{"formula": "indium monophosphide (InP)", "case": "(110) surface, 6.3 Å thick film", "xc": "GGA-PBE", "EA [eV]": 4.49, "measured": "electron affinity 4.4 eV ((110) face, derived from the photoelectric threshold)"}
{"formula": "Cd5STe4(11-20) slab", "sg": "R3m, #160", "case": "9.2 Å thick film", "xc": "r2SCAN meta-GGA", "EA [eV]": 3.94}